First-principles data

With DFT (PBE), we obtain for tetragonal perovskite strontium hafnate (remark: doubtful: it includes the strain energy of another functional's geometry) a formation energy of -3.44 eV/atom. Experiment gives SrHfO3 (Pnma) a formation enthalpy of -1784 kJ/mol (298 K, Kubaschewski's thermochemical tables). Calculations on Mg2Ir5NiB2 (P4/mbm, #127) with r2SCAN+rVV10 (remark: doubtful: it includes the strain energy of another functional's geometry) yield a formation energy of -0.40 eV/atom. With DFT (PBE), we obtain for SnPbSi3CGe4 (Cm, #8) a formation energy of 0.32 eV/atom. Calculations on Ti2TaPd3Ge3 (Amm2) with DFT (PBE) (remark: doubtful: it includes the strain energy of another functional's geometry) yield a formation energy of -0.57 eV/atom. With r2SCAN meta-GGA, we obtain for Pb2SSe (R-3m, #166) (remark: doubtful: it includes the strain energy of another functional's geometry) a formation energy of -0.69 eV/atom. With MACE-MPA-0 (machine-learned potential), we obtain for a sheet of NbWS4 (Cm, #8) (1 ML) (remark: doubtful: it includes the strain energy of another functional's geometry) a formation energy of -0.93 eV/atom. With MACE-MPA-0 (machine-learned potential), we obtain for PdNi3GeSi (P21/m) a formation energy of -0.43 eV/atom. Calculations on Na3LiC2O6 (Cm) with MACE-MPA-0 (machine-learned potential) yield a formation energy of -1.89 eV/atom. With PET-OMat-S+D3(BJ) (machine-learned potential), we obtain for InGaAl2As2Sb2 (Pm, #6) a formation energy of -0.12 eV/atom. With PET-OMat-S+D3(BJ) (machine-learned potential), we obtain for Sn2GeSe6 (C2/m, #12) a formation energy of -0.30 eV/atom. Calculations on PtSeS (P2_1/c, #14) with DFT (PBE) (remark: doubtful: it relaxed to a cell whose proportions differ from the given one's by over 8%) yield a formation energy of -0.26 eV/atom. With r2SCAN meta-GGA, we obtain for HfSe (P-6m2) a formation energy of -1.34 eV/atom.